At the BLYP level, β′-Ni<sub>2</sub>TiAl shows a lattice constant a of 5.964 Å. Measurements on it find a = 5.85 Å (L2_1 (Heusler)).
According to r²SCAN+D4, YbAgGe (P-62m, No. 189) has a lattice constant a of 7.078 Å and a lattice constant c of 4.224 Å. Measurements on it find a = 7.05, c = 4.14 Å (hexagonal ZrNiAl-type, 300 K, diffraction).
At the SCAN level, c-In<sub>2</sub>O<sub>3</sub> shows a lattice constant a of 10.140 Å. Experimentally, it has a = 10.117 Å (C-rare earth, 298 K).
According to BEEF-vdW, sulvanite Cu3NbSe4 (P-43m) has a lattice constant a of 5.772 Å. As measured, it has a = 5.655 Å (powder XRD).
According to PBE+D3, Ba<sub>4</sub>B<sub>11</sub>O<sub>20</sub>F (Cmc2<sub>1</sub>, No. 36) has a lattice constant a of 18.934 Å, a lattice constant b of 10.737 Å and a lattice constant c of 8.658 Å. In experiments on Ba4B11O20F (Cmc21), a = 18.811, b = 10.715, c = 8.603 Å (296 K, diffraction, on the paper's own axes).
According to r²SCAN+rVV10, L12 YPt<sub>3</sub> has a lattice constant a of 4.079 Å. When it is measured, a = 4.069 Å (X-ray diffraction).
At the AM05 level, B2 RhGa shows a lattice constant a of 2.991 Å. In experiments on RhGa (Pm-3m), a = 3.006 Å (B2).
At the PBEsol level, BaSm2Ti4O12 (Pm) shows a lattice constant a of 12.135 Å, a lattice constant b of 7.588 Å, a lattice constant c of 22.315 Å and a cell angle β of 90.35 degrees.
According to vdW-DF-cx, orthorhombic YF3 (Pnma) has a lattice constant a of 6.361 Å, a lattice constant b of 6.858 Å and a lattice constant c of 4.379 Å. Experiment gives YF3 (Pnma) a = 6.367, b = 6.858, c = 4.393 Å (orthorhombic beta-YF3 type, 293 K, Pnma setting, X-ray diffraction, on the paper's own axes).
According to BEEF-vdW, ZnCr2Se4 (Fd-3m) has a lattice constant a of 10.684 Å. As measured, it has a = 10.443 Å (cubic).
According to PBE0, ZnS2 (Pa-3) has a lattice constant a of 5.959 Å. In the lab, ZnS2 (Pa-3) shows a = 5.954 Å.
At the PBE level, alpha-ZrPt shows a lattice constant a of 3.451 Å, a lattice constant b of 10.413 Å and a lattice constant c of 4.312 Å.
According to SCAN, alpha-BiB3O6 (C2) has a lattice constant a of 7.140 Å, a lattice constant b of 4.966 Å, a lattice constant c of 6.517 Å and a cell angle β of 105.04 degrees. In experiments on BiB3O6 (C2), a = 7.12, b = 4.995, c = 6.508 Å (four-circle X-ray diffraction, on the paper's own axes).
At the r²SCAN+D4 level, Mo<sub>2</sub>S<sub>3</sub> (P2<sub>1</sub>/m, No. 11) shows a lattice constant a of 6.106 Å, a lattice constant b of 3.196 Å, a lattice constant c of 8.650 Å and a cell angle β of 102.53 degrees.
At the PBE level, K3Cr2P3S12 (P21/c) (remark: it relaxed far from the starting structure) shows a lattice constant a of 10.048 Å, a lattice constant b of 12.858 Å, a lattice constant c of 19.585 Å and a cell angle β of 113.54 degrees.
At the revPBE+D3 level, NH4Cl (P-43m) shows a lattice constant a of 3.800 Å.
According to LDA, Na<sub>2</sub>Ti<sub>2</sub>Sb<sub>2</sub>O (I4/mmm, No. 139) has a lattice constant a of 4.043 Å and a lattice constant c of 16.388 Å. Experiment gives it a = 4.16, c = 16.558 Å (anti-K2NiF4 type, 150 K, powder neutron diffraction).
According to SCAN, cubic La<sub>2</sub>O<sub>3</sub> has a lattice constant a of 11.341 Å. Experimentally, it has a = 11.38 Å (bixbyite type).
At the HSEsol level, La<sub>2</sub>ZrS<sub>5</sub> (Pnma, No. 62) shows a lattice constant a of 11.366 Å, a lattice constant b of 8.170 Å and a lattice constant c of 7.323 Å. Experimentally, it has a = 11.478, b = 8.201, c = 7.38 Å (100 K, diffraction, on the paper's own axes).
According to r²SCAN+D3, D024 HfPd<sub>3</sub> (P6<sub>3</sub>/mmc, No. 194) has a lattice constant a of 5.591 Å and a lattice constant c of 9.179 Å. In the lab, it shows a = 5.606, c = 9.211 Å (TiNi3 type).
According to RPBE, LaRhO<sub>3</sub> (Pnma, No. 62) has a lattice constant a of 5.899 Å, a lattice constant b of 7.993 Å and a lattice constant c of 5.566 Å. When it is measured, a = 3.94 Å (perovskite type, on the paper's own axes).
According to r²SCAN+D4, AgCd2GaS4 (Pmn21) has a lattice constant a of 8.140 Å, a lattice constant b of 6.896 Å and a lattice constant c of 6.605 Å. Measurements on it find a = 8.139, b = 6.939, c = 6.601 Å (on the paper's own axes).
According to r2SCAN, alpha-NaFeO2-type KBiSe<sub>2</sub> has a lattice constant a of 4.283 Å and a lattice constant c of 23.106 Å. Experimentally, it has a = 4.264, c = 23.029 Å (298 K, synchrotron powder diffraction).
At the rev-vdW-DF2 level, CuMnO2 (C2/m) shows a lattice constant a of 5.579 Å, a lattice constant b of 2.869 Å, a lattice constant c of 5.909 Å and a cell angle β of 103.71 degrees. As measured, CuMnO2 (C2/m) has a = 5.592, b = 2.883, c = 5.892 Å (on the paper's own axes).
At the r²SCAN-L level, chalcopyrite CuAlS2 (I-42d) shows a lattice constant a of 5.301 Å and a lattice constant c of 10.459 Å. In the lab, CuAlS2 (I-42d) shows a = 5.323, c = 10.44 Å (chalcopyrite, 298 K).
At the PBE level, Hg7InS6Cl5 (P-1) shows a lattice constant a of 7.686 Å, a lattice constant b of 11.100 Å, a lattice constant c of 14.226 Å, a cell angle α of 110.76 degrees, a cell angle β of 107.31 degrees and a cell angle γ of 90.69 degrees.
According to r²SCAN0, Ag<sub>6</sub>Mo<sub>10</sub>O<sub>33</sub> (P-1, No. 2) has a lattice constant a of 7.491 Å, a lattice constant b of 8.245 Å, a lattice constant c of 11.275 Å, a cell angle α of 83.03 degrees, a cell angle β of 77.04 degrees and a cell angle γ of 74.00 degrees.
According to HSE06+D3, GdIn<sub>3</sub> (Pm-3m, No. 221) has a lattice constant a of 4.543 Å. As measured, GdIn3 (Pm-3m) has a = 4.607 Å (single crystal, 295 K, X-ray diffraction).
According to LAK, cubic SrTiO<sub>3</sub> (Pm-3m, No. 221) has a lattice constant a of 3.935 Å. Experimentally, it has a = 3.91 Å (cubic perovskite).
At the HSE06 level, Ti<sub>3</sub>SiC<sub>2</sub> MAX phase shows a lattice constant a of 3.048 Å and a lattice constant c of 17.608 Å. As measured, it has a = 3.074, c = 17.68 Å (diffraction).
At the HSE06+D3 level, Ru<sub>3</sub>Sn<sub>7</sub> (Im-3m, No. 229) shows a lattice constant a of 9.212 Å. In experiments on it, a = 9.351 Å (Ir3Sn7 type (D8f)).
At the r2SCAN level, Heusler Ru<sub>2</sub>MnGa shows a lattice constant a of 5.969 Å. When Ru2MnGa (Fm-3m) is measured, a = 5.992 Å (L21, 298 K).